First-principles data

WTi2 [I4/mmm, No. 139], under biaxial strain of +0.75% in the (001) plane; PET-OMAD-S (machine-learned potential); E_strained − E_unstrained: 0.614 meV atom⁻¹; mean biaxial stress (tension positive): 0.803 GPa
Sn3S2Se4 [P3m1]; LDA; calculated E_gap: 0.52 eV
AlMo [Cmmm, No. 65]; r2SCAN; density of electronic states g(E) within roughly 0.2 eV on either side of the Fermi level: 0.520 states/eV per atom
SnMoSTe3 [P3m1, No. 156], same cell size and shape as TiMoSTe3; PBE; density of electronic states g(E) within roughly 0.2 eV on either side of the Fermi level: 0.434 states/eV per atom
zinc-blende GaSb [F-43m]; PBE; bulk modulus: 45 GPa; vs experiment: bulk modulus = 56.1 GPa (4-coordinated)
Na2SnMoO6 [R-3, No. 148]; LAK; reciprocal of the direction-averaged inverse hole effective mass: 3.091 m0
MgS2 [R-3m, No. 166], applied [0001]–[1-100] shear of +3%; PBEsol; calculated E_gap: 0.94 eV
LiSr3SbO6 [R-3c, No. 167]; PBE; C33: 172.1 GPa; C44: 40.17 GPa; ν (Hill average): 0.273; vL (polycrystal): 5.411 km s⁻¹; transverse elastic wave velocity in the polycrystal: 3.026 km s⁻¹; Debye temperature from elastic constants: 411.4 K
hexagonal diamond elemental silicon; SCC-DFTB (tight binding); mean atomic volume: 20.4 Å³ per atom; vs experiment: Si (Fd-3m): volume = 20.02 Å³/atom (300 K, diffraction)
HfZr2S6 [P-3m1]; MACE-MPA-0 (machine-learned potential); isotropic shear modulus μ (Hill approximation): 58.36 GPa; Hill Young's modulus EH: 142.3 GPa; C11: 271.9 GPa; C12: 50.18 GPa; C13: 8.11 GPa; C33: 138.2 GPa
Ta3SbO10 [P4mm], at 6 GPa; PBE; mean atomic volume: 18.2 Å³ per atom
Ta2Ti2CN3 [Pmm2, No. 25]; PBE; mass density: 10.24 g cm⁻³; average distance from each atom to its closest neighbor: 2.150 angstrom; lattice parameter a: 3.080 angstrom; lattice parameter b: 4.360 angstrom; c-axis length: 6.175 angstrom; average distance from the Ta site to its 6 nearest neighbors: 2.197 angstrom